With PBE, we obtain for Cd6Se5Te in Cm (remark: doubtful: it includes the strain energy of another functional's geometry) an energy of formation of -0.59 eV/atom. With SevenNet-l3i5 (machine-learned potential), we obtain for MnP-type nickel monosilicide in Pnma an energy of formation of -0.52 eV/atom. Experimentally, it has a formation enthalpy of -86.3 kJ/mol, or -0.447 eV/atom. Calculations on InAlO3 in R3c with PBE+D3 (remark: doubtful: it includes the strain energy of another functional's geometry) yield an energy of formation of -2.29 eV/atom. Calculations on CaAl2 in P6/mmm (started as P-3m1) with vdW-DF-cx yield an energy of formation of -0.32 eV/atom. When CaAl2 (Fd-3m) is measured, the formation enthalpy is -100 kJ/mol. With LDA, we obtain for Li4O4W in I4/mmm an energy of formation of -2.16 eV/atom. Calculations on MoS8SnTi2 in P3m1 with PET-MAD-S 1.6 (machine-learned potential) (remark: doubtful: it includes the strain energy of another functional's geometry) yield an energy of formation of -1.02 eV/atom. With PBE+D3(BJ), we obtain for cubic gallium(III) phosphide an energy of formation of -0.45 eV/atom. Experimentally, it has a formation enthalpy of -100 kJ/mol (298 K, thermochemical tables). With r2SCAN, we obtain for BiO6Pb2Ta in Pmm2 (remark: doubtful: it includes the strain energy of another functional's geometry) an energy of formation of -1.89 eV/atom. Calculations on TiSi2O6 in C2 with SevenNet-l3i5+D3(BJ) (machine-learned potential) yield an energy of formation of -2.85 eV/atom. Calculations on CCrHf in Pnma with r2SCAN (remark: doubtful: it includes the strain energy of another functional's geometry) yield an energy of formation of -0.25 eV/atom. With PBE, we obtain for CoFe7 in Cmmm (remark: doubtful: it includes the strain energy of another functional's geometry) an energy of formation of 0.00 eV/atom. Calculations on zinc diselenite (ZnSe2O5) in Pbcn with MACE-MPA-0 (machine-learned potential) yield an energy of formation of -1.10 eV/atom. In the lab, it shows a formation enthalpy of -888.3 kJ/mol (298 K, approximate, derived from dissolution enthalpy, acid solution calorimetry). Calculations on Ba2Sb2Zn in Ibam with PBEsol yield an energy of formation of -0.89 eV/atom. Calculations on Ga2PN in P-4m2 with PBE yield an energy of formation of -0.21 eV/atom. Calculations on CRu2Si in P2_1 with PBE (remark: doubtful: it includes the strain energy of another functional's geometry) yield an energy of formation of 0.16 eV/atom. Calculations on Al3B2N6Y in P3m1 with PET-MAD-S 1.6 (machine-learned potential) yield an energy of formation of -1.03 eV/atom.